DFT results

Q: What does DFT-LDA give for HfMoC2 [R-3m, #166] (in the TiMoC2 lattice)?
A: The D(E) averaged from about 0.2 eV below to about 0.2 eV above EF is 0.288 states/eV per atom and the Fermi-surface average of vF is 5.562 10⁵ m/s.

Task: estimate the rev-vdW-DF2 result for SbBP2 [P3m1, #156] (at a pressure of 1.5 GPa).
Answer: (V − V0)/V0 -5.024 %

Q: What does PET-OMAD-S (machine-learned potential) give for ordered PbS0.25Se0.75 [I4/mmm, #139]?
A: The formation energy is -0.53 eV per atom.

Task: estimate the GGA-PBEsol result for HfTiGe2 [Pmma] (+3.6% biaxial strain in the (001) plane).
Answer: D(E) averaged from about 0.2 eV below to about 0.2 eV above EF 0.468 states/eV per atom and average in-plane stress (tensile positive) 5.394 GPa

Task: estimate the PBE+U result for NaLaO2 [R-3m, #166].
Answer: volume per atom 16.5 Å^3/atom

Task: estimate the PET-OMAD-S (machine-learned potential) result for NbNO [I4_1md, #109] (at a pressure of 4 GPa).
Answer: volume per atom 12.7 Å^3/atom
Experimentally, NbNO (P21/c) at ambient pressure has a volume of 10.65 Å³/atom (diffraction).

Q: What does PET-OMAD-S (machine-learned potential) give for GaSc3O6 [R3] (+1% biaxial strain in the (0001) plane)?
A: The total energy per atom referenced to zero strain is 2.573 meV/atom and the average in-plane stress (tensile positive) is 3.736 GPa.

Q: What does GGA-PBEsol give for BaPbCrNbO6 [F-43m]?
A: The volume per atom is 12.5 Å^3/atom.

Q: What does r²SCAN give for ZrTaTi2Si4 [Pmmm, #47] (at a pressure of 4 GPa)?
A: The D(E) averaged from about 0.2 eV below to about 0.2 eV above EF is 0.485 states/eV per atom.

Q: What does PET-OMAD-S (machine-learned potential) give for Y5Sb3 [P63/mcm]?
A: The volume per atom is 26.5 Å^3/atom.

Q: What does RPBE give for In2Ga4ScAlSe12 [P1] (+1.5% biaxial strain in the (010) plane) (remark: doubtful: it includes the strain energy of another functional's geometry)?
A: The total energy per atom referenced to zero strain is -4.119 meV/atom.

Task: estimate the SCAN result for MnFePtAl [F-43m, #216].
Answer: D(E) averaged from about 0.2 eV below to about 0.2 eV above EF 0.561 states/eV per atom, Fermi-surface average of vF 1.760 10⁵ m/s, DOS spin polarization near EF 87.67 % and largest single-site spin moment (m_max) 3.168 μB

Task: estimate the HSE result for SrSc2SnO6 [R32, #155].
Answer: calculated direct band gap 2.895 eV

Task: estimate the HSE06@PBE result for SnSi7 [P-43m] (+1% uniaxial strain along [110]).
Answer: calculated direct band gap 0.684 eV

Q: What does PET-OMat-S (machine-learned potential) give for ordered Mg0.75Zn0.25Te [P-4m2, #115]?
A: The volume per atom is 33.3 Å^3/atom.

Q: What does rigid-ion Morse (force field) give for hexagonal Gd2O3 (+0.8% [0001] uniaxial strain)?
A: The total energy per atom referenced to zero strain is 0.208 meV/atom and the σ_uniaxial (tensile > 0) is 0.548 GPa.